{"formula": "FeCo2Ga", "sg": "Cmmm", "case": "+1% biaxial strain in the (001) plane", "xc": "PBEsol", "net magnetic moment [μB/atom]": 1.3, "lab value": "unstrained FeCo2Ga (Fm-3m): saturation moment per atom 1.292 μB"}
{"formula": "Ti₂AlN₃", "sg": "P6₃mc", "xc": "PBE", "density [g/cm³]": 3.885, "mean distance to the nearest neighbour [Å]": 1.946, "lattice constant a [Å]": 3.210, "lattice constant c [Å]": 15.78, "mean distance from the Ti site to its 4 nearest neighbours [Å]": 1.990}
{"formula": "ZnBi₂S₄", "case": "two-dimensional structure", "xc": "PBEsol", "electron affinity [eV]": 4.9}
{"formula": "monoclinic silver(I) carbonate", "xc": "WC", "mean electron effective mass [m_e]": 0.77}